First-principles data

According to LDA, CuAu-ordered Al0.5Ga0.5N (P-4m2) ((1+1) SL) has a mean electronic relative permittivity of 5.079, a long-wavelength refractive index (mean over directions) of 2.254 and a birefringence (extraordinary less ordinary index) of -0.005. When Al0.5Ga0.5N (alloy, P63mc) is measured, the electronic permittivity is 4.4 (film, in the basal plane, infrared ellipsometry).
According to WC, hexagonal TiCu2 (P6/mmm) has a calculated band gap of 0.0 eV.
At the r²SCAN+SOC level, cubic ordered CaMg0.75Cd0.25 (Im-3m) shows a density of states within about 0.4 eV of the Fermi level of 0.757 states/eV per atom.
According to MS-PBEl, tetragonal MgHfZrPd (P4mm) has a density of states within about 0.4 eV of the Fermi level of 0.569 states/eV per atom.